[r2SCAN+D3(BJ)] SnMoS3Se (P3m1) (remark: doubtful: the gap is so narrow that the bands may be crossed or inverted): calculated E_gap = 0.14 eV
[MACE-MPA-0 (machine-learned potential)] LuYAl₂O₆ (Fm3̄m): cell volume per atom = 10.0 Å3/atom
[GGA-PBEsol] SnZnSe2 (P3m1): hole effective mass m_h* harmonically averaged over directions = 0.367 mₑ
[Stillinger-Weber (force field)] ordered Cd₀.₇₅Zn₀.₂₅Se₀.₅Te₀.₅ (P3m1), -3% uniaxial strain along [0001] (remark: without LO-TO splitting): maximum zone-center phonon frequency (no LO-TO splitting) = 300 cm-1
[MACE-MPA-0 (machine-learned potential)] SrMgZnN₂ (P2/c): cell volume per atom = 14.1 Å3/atom
[GGA-PBE] hexagonal La2O2S (P-3m1), +1.5% biaxial strain in the (0001) plane (remark: without LO-TO splitting): maximum zone-center phonon frequency (no LO-TO splitting) = 402 cm-1
[DFT-LDA] InN (F-43m), -1.5% biaxial strain in the (001) plane (remark: without LO-TO splitting): maximum zone-center phonon frequency (no LO-TO splitting) = 487 cm-1; vs observed: InN (F-43m): highest zone-centre phonon = 457 cm⁻¹ (film, Raman scattering)
[mBJ] KAgSeO₆ (P312), at 12 GPa: calculated smallest direct gap = 1.883 eV
[HSE06@PBE] MgSnS₂ (P4/nmm), at 6 GPa: calculated smallest direct gap = 1.754 eV
[DFT-LDA] GeSSe, sheet, +3% biaxial strain in its plane (remark: doubtful): electron affinity χ = 6.13 eV
[HSE] Sn3Se2Te (Immm) (remark: doubtful: the step to a band edge, which was taken from another method's bands, may not hold here): calculated E_gap = 0.00 eV
[GGA-PBEsol] copper aluminum oxide (P4mm) (remark: doubtful): electronic DOS in a window of about ±0.2 eV centered on the Fermi energy = 0.323 states/eV per atom